formula & symmetry & case & theory & result & measured \\
\hline
VPt3Se8 & P-3m1 & sheet, 1 layer & PBE+D3(BJ) & density of states within about 0.2 eV of the Fermi energy 0.334 states/eV per atom; spin polarisation of the electronic states near the Fermi level 78.68 %; highest spin magnetic moment among all atomic sites 1.220 Bohr magnetons & - \\
HgTe (mercury(II) telluride) & F-43m & (110) face, 9.4 Å film & optB88-vdW & computed smallest direct gap 0.841 eV & bulk HgTe (F-43m): band gap 0 eV (a semimetal, at an unstated temperature) \\